Simulation summary

Crystal & Symmetry & System & Functional & Remark & Result & measured \\
\hline
C₄H₁₆Cl₆N₂Pt & Immm & [100] axis strained uniaxially by -2.4% & MACE-MPA-0+D3(BJ) (machine-learned potential) & - & ΔE vs. the undeformed cell 0.516 meV atom⁻¹; σ_uniaxial (tensile > 0) -0.536 GPa & - \\
stannite Cu2ZnGeSe4 & I-42m & +3% uniaxial strain along [110] & DFT (r2SCAN) & - & volume 22.0 Å3/atom & unstrained Cu2ZnGeSe4 (I-42m): volume 21.73 Å³/atom (diffraction) \\
PbCu₂GeS₂Se₂ & C2 & - & DFT (r2SCAN) & - & volume 22.7 Å3/atom & - \\
MoNb₄Zr₄ & I4/mmm & - & DFT (r2SCAN) & - & density ρ 7.749 g cm⁻³; average nearest-neighbor distance ⟨dNN⟩ 2.823 Å; cell length a 10.32 Å; unit-cell parameter c 3.351 Å; mean bond length between the Zr site and its 14 nearest neighbours 3.178 Å & - \\
Zn₃Al₃Si₂TaO₁₄ & P321 & - & r2SCANh & - & calculated min. direct gap 5.131 eV & - \\
Ir₈Fe & I4/mmm & (001) biaxial strain, ε = +3% & DFT (r2SCAN) & - & volume 14.5 Å3/atom & - \\
Mo₄V₃ & R3̄ & - & PET-OMAD-S (machine-learned potential) & - & elastic tensor component C44 82.51 GPa; Poisson's ratio from the Hill-averaged bulk and shear moduli 0.372; longitudinal wave velocity of the polycrystalline aggregate 5.843 km s⁻¹; transverse sound velocity vt of the polycrystalline aggregate 2.641 km s⁻¹; θD from elastic constants 366.1 K & - \\
C5H4N2O3S2 & P-1 & - & HISS & - & calculated E_gap 3.61 eV & - \\
HgScMg₂ & I4/mmm & - & PET-OMat-S (machine-learned potential) & - & modulus of rigidity (Hill average) 25.13 GPa; isotropic Young's modulus in the Voigt–Reuss–Hill (VRH) scheme 64.92 GPa; elastic tensor component C11 103.9 GPa; elastic tensor component C12 15.88 GPa; elastic tensor component C13 43.37 GPa; elastic tensor component C33 59.43 GPa & - \\
NaGeSb & P6₃mc & - & PET-OMAD-S (machine-learned potential) & - & modulus of rigidity (Hill average) 16.33 GPa; isotropic Young's modulus in the Voigt–Reuss–Hill (VRH) scheme 41.04 GPa; elastic tensor component C11 59.66 GPa; elastic tensor component C12 13.41 GPa; elastic tensor component C13 16.80 GPa; elastic tensor component C33 42.07 GPa & - \\
Sr4CuO5 & I4/m & - & DFT (r2SCAN) & - & max. atomic spin moment ms 0.598 Bohr magnetons & - \\
ZrY₂N₃ & P3̄m1 & - & optB86b-vdW & - & calculated E_gap 0.00 eV & - \\
ZrTeFI & R3m & R3m atomic arrangement with 55% mixed pairs & DFT (LDA) & doubtful: it includes the strain energy of another functional's geometry & ΔEf -1.98 eV/atom & - \\
Ni₂CoV₃Si₃ & P3m1 & - & SevenNet-0 (machine-learned potential) & - & elastic tensor component C11 225.1 GPa; elastic tensor component C12 162.6 GPa; elastic tensor component C13 152.5 GPa; elastic tensor component C33 185.9 GPa; elastic tensor component C44 -7.39 GPa & - \\
Tl4CdHgTe4 & P2/m & - & DFT (r2SCAN) & doubtful: it relaxed to a cell whose proportions differ from the given one's by over 8% & ΔEf -0.27 eV/atom & - \\
OsS₂ (osmium(IV) sulfide) & Pnnm & - & DFT (r2SCAN) & - & volume 15.6 Å3/atom & OsS2 (Pa-3): volume 14.79 Å³/atom (diffraction) \\
Al₅CuAgCo & P3m1 & - & hybrid DFT (HSE06) & - & calculated E_gap 0.00 eV & - \\
BiFe₂Sr₂SbN & Cm & - & DFT-PBEsol & - & ΔEf -0.53 eV/atom & - \\
LiAlSe2 & I-42d & on the lattice of LiGaSe2 & hybrid DFT (HSE06) & - & calculated E_gap 4.00 eV & unstrained LiAlSe2 (Pna21): band gap 3.6 eV (powder, optical band gap) \\
ZrTeSe4 & C2/m & -3% biaxial strain in the (100) plane & DFT (LDA) & doubtful: the gap is so narrow that the bands may be inverted & hole conductivity effective mass (directional harmonic mean) 0.096 m0 & - \\
In₂Cu₂S₃Te & C2 & - & DFT (r2SCAN) & - & volume 23.2 Å3/atom & - \\
Ag₄C₄N₄Te₃S & Pm & +4.5% (001) biaxial strain, out-of-plane dimension fixed & evGW0@r2SCAN & - & optical absorption threshold at 10 per micron 3.732 eV; reflectance (589 nm) 12.21 %; n at 589 nm 2.074; n at 193 nm 1.938; extinction coefficient at 193 nm 1.588 & - \\
K₃SbO₄ & P4̄3n & (001) biaxial strain, ε = -1.5% & DFT-PBEsol & - & volume 20.0 Å3/atom & - \\
Ag₂Ba & P6/mmm & - & RPA@r2SCAN & doubtful: it includes the strain energy of another functional's geometry & ΔEf -0.26 eV/atom & - \\